Q: What does r2SCAN+rVV10 give for Zn$_{11}$Fe$_{4}$PtI$_{32}$ [P1]?
A: The mean atomic volume is 37.4 Å^3/atom.

Q: What does r2SCAN give for BiAlO$_{4}$ [I4$_{1}$md]?
A: The mean atomic volume is 11.2 Å^3/atom.

Task: estimate the r2SCAN+U result for NiHf$_{11}$O$_{24}$ [P$\bar{1}$].
Answer: mean atomic volume 11.4 Å^3/atom

Q: What does r2SCAN give for Li$_{60}$AgNb$_{11}$O$_{58}$(O$_{2}$) [Pm]?
A: The mean atomic volume is 9.7 Å^3/atom.

Task: estimate the r2SCAN result for LaCdPTe [P3m1].
Answer: mean atomic volume 30.4 Å^3/atom

Q: What does HSEsol give for AgCd$_{11}$Zn$_{4}$Te$_{15}$F [Cm]?
A: The mean atomic volume is 32.2 Å^3/atom.

Q: What does r2SCAN+rVV10 give for KLaCo$_{3}$Ge$_{3}$ [P4/nmm]?
A: The mean atomic volume is 21.3 Å^3/atom.

Q: What does r2SCAN+rVV10 give for orthorhombic Bi$_{2}$Se$_{3}$?
A: The mean atomic volume is 30.1 Å^3/atom.
Experiment gives Bi2Se3 (Pnma) a volume of 28.11 Å³/atom (diffraction).

Q: What does r2SCAN give for Nb4O9(O2) [C2]?
A: The mean atomic volume is 11.7 Å^3/atom.

Q: What does r2SCAN+rVV10 give for NiAs-type VP?
A: The mean atomic volume is 13.8 Å^3/atom.
Measurements on it find a volume of 13.62 Å³/atom (diffraction).

Q: What does r2SCAN give for AuIn$_{3}$As$_{2}$Te$_{2}$ [P$\bar{4}$m2]?
A: The mean atomic volume is 30.9 Å^3/atom.

Q: What does r2SCAN give for ZnGa2SnN4 [Cmc21]?
A: The mean atomic volume is 12.4 Å^3/atom.

Q: What does r2SCAN+U give for Sr$_{2}$Ca$_{3}$V$_{3}$O$_{13}$ [P$\bar{1}$]?
A: The mean atomic volume is 14.1 Å^3/atom.

Task: estimate the r2SCAN result for GdBi$_{11}$O$_{12}$(SO$_{3}$)$_{6}$ [P1].
Answer: mean atomic volume 14.2 Å^3/atom

Task: estimate the r2SCAN result for Nb12Sb7Te21 [R3m].
Answer: mean atomic volume 24.3 Å^3/atom

Q: What does r2SCAN+rVV10 give for Ge4SeS3 [P-1]?
A: The mean atomic volume is 21.8 Å^3/atom.